DFT results

formula & space group & method & atomic volume [Å³/atom] & observed \\
\hline
AlSb & F-43m & WC & 29.1 & volume = 28.86 Å³/atom (diffraction) \\